Compound, Symmetry, Case, experiment, Theory, Remark, Result
WOs₃Ir₃(12-31) surface, "P6₃/m, No. 176", -, -, r²SCAN, -, work function φ 5.23 eV
MoGaGe, P6122, -, -, r²SCAN, +2.01 eV on another face, C adsorption energy (r2SCAN) 2.30 eV
MgZn₂O₃, "Cmc2₁, No. 36", -, -, r2SCAN+rVV10, -, mass per unit volume 4.80 g cm⁻³; formation energy ΔEcp relative to the most competing phases 41 meV atom⁻¹; cohesive energy 4.37 eV per atom
HgZnSn₂P₄(2 1 1) surface, "I-4, No. 82", -, -, r²SCAN, -, surface energy per unit area 0.65 J m⁻²
rhenium sulfide selenide (ReSeS), "P-1, No. 2", -, "ReSeS (alloy, P-1): optical gap 1.39 eV (exciton peak in optical absorption)", HSE06 with spin-orbit coupling, -, calculated band gap 1.47 eV
GaTi2(PO4)3, R-3c, -, -, HSE06, -, mean atomic volume 13.1 Å³ per atom
Ti₃Si(30-31) surface, "P6₃/mmc, No. 194", -, -, r²SCAN, -, surface energy per unit area 2.06 J m⁻²
HfNbC₂, "R-3m, No. 166", neutral carbon vacancy (V(C)), -, r²SCAN, -, vacancy-induced Δμ_tot 0.00 Bohr magnetons
Ti5As4, P63/mcm, -, -, r²SCAN, -, mean atomic volume 15.6 Å³ per atom
KLiMgTe₂, "P2₁/c, No. 14", -, -, r²SCAN, -, magnetization M 0.00 μB/atom
francium oxide (Fr₂O), "Pnma, No. 62", -, -, r2SCAN+rVV10, -, calculated band gap 1.23 eV
AgCo3GeO8, R-3m, -, -, r²SCAN, the magnetic order is undecided, maximum local magnetic moment 0.45 Bohr magnetons; spontaneous magnetization 0.15 T; absolute value of the spin polarization at EF 75 %; energy advantage of parallel spin alignment over the best alternative arrangement 2 meV per magnetic atom
Ag3NbO4, P-1, -, -, r²SCAN, -, mass per unit volume 6.93 g cm⁻³; formation energy ΔEcp relative to the most competing phases 54 meV atom⁻¹; cohesive energy 4.61 eV per atom
Be₂GaSi₂N₅, "P2₁, No. 4", hydrogen interstitial (Hᵢ), -, r²SCAN, -, binding energy of a single interstitial H atom -3.28 eV; ΔV_rel(H_i) 2.4 Å³; change in the cell's net magnetic moment due to a single hydrogen interstitial 1 Bohr magnetons
AlTa₄Te₄, "Pbam, No. 55", -, -, r2SCAN+rVV10, -, heat of formation -0.40 eV per atom
AuHg2, P63/mmc, (20-23) surface, -, r2SCAN+rVV10, perhaps lowered by a distortion, surface energy per unit area 0.49 J m⁻²
Y₆In₃O₂, "I4/mmm, No. 139", -, -, r2SCAN+rVV10, with most of the surface rearranged, crystal elongation from the Wulff construction 1; degree of flatness of the equilibrium particle shape 1.27; area-weighted mean surface energy from the Wulff construction 1.07 J m⁻²; 5 nm particle formation energy -1.299 eV per atom; ECS sphericity 0.93
Bi₂Cu₂Se₅, "P3m1, No. 156", treated as non-magnetic, -, r2SCAN+rVV10, -, calculated band gap 0.00 eV
Zr₈Ru₂N₅, "P4/mmm, No. 123", -, -, r²SCAN, -, calculated band gap 0.00 eV
Ag2CdGeS4, Pna21, -, "band gap 2.32 eV (orthorhombic, Pna2_1)", r2SCAN+rVV10, -, calculated band gap 1.31 eV
Fr₂PbO₂, "P-1, No. 2", fluorine-for-oxygen substitution (F(O)), -, "the study of a defect (r2SCAN, against HSE06's band edges, with one trapped carrier's self-interaction removed)", -, mid-gap defect formation energy in the most favourable chemical-potential limit 0.29 eV
Lu₂ZrWRu₄, "R-3m, No. 166", -, -, r²SCAN, -, mass per unit volume 12.64 g cm⁻³; formation energy ΔEcp relative to the most competing phases 43 meV atom⁻¹; cohesive energy 6.36 eV per atom; electronic DOS g(EF) 0.13 per eV per atom
Rb2HgI2Cl2, P21/m, -, -, HSE06, -, calculated band gap 3.39 eV
Co₃MnNbTe₄, "Cm, No. 8", -, -, r²SCAN, -, mass per unit volume 7.02 g cm⁻³; cohesive energy 3.87 eV per atom